Computed values

crystal & space group & case & measured & method & result \\
\hline
triclinic TlAlSi2Te6 & #1 & - & - & r²SCAN+rVV10 & net magnetic moment 0.00 μB/atom \\
Ni(OH)2 & P-3m1 & - & ordered moment 2 μB (beta, brucite type, powder, for Ni, neutron diffraction) & r²SCAN+rVV10 & largest atomic moment 1.68 μB; magnetisation 0.00 T; lead of parallel spins over the best other order -2.3 meV per magnetic atom \\
monoclinic Sc4N2S3 & #12 & - & - & r²SCAN+rVV10 & net magnetic moment 0.00 μB/atom \\
rhombohedral lutetium oxide chloride & #166 & - & - & r²SCAN & volume 19.0 Å³/atom \\
triclinic K2Si5S11 & #1 & gap: HSE06, wavelength: 589, thickness: 500 & - & r²SCAN+rVV10 with independent particles and HSE06's gap, where absorption reaches 1 per μm & photon energy at which absorption reaches 1 per μm 3.72 eV \\
tetragonal CsRbAu2Cl6 & #119 & - & - & r²SCAN+rVV10 & density 4.80 g/cm³; energy above competing phases 1 meV/atom; cohesive energy 3.00 eV/atom \\
rhombohedral Cs3AuSe2 & #167 & - & - & GGA-PBEsol & volume 42.7 Å³/atom \\
tetragonal BaPdSe2 & #122 & - & - & GGA-PBE & computed band gap 0.00 eV \\